## InSb3Se4Te2, two-dimensional (2D) nanosheet
SCAN results
calculated band gap Eg: 0.68 eV

## VMoO5 in P4/n
LDA results
DOS within ~0.4 eV of EF: 0.246 states/eV per atom
degree of spin polarisation around EF: 21.76 %
largest on-site spin moment: 0.396 μ_B
observed: ordered moment 0.41 μB (for V, 2 K, neutron powder diffraction)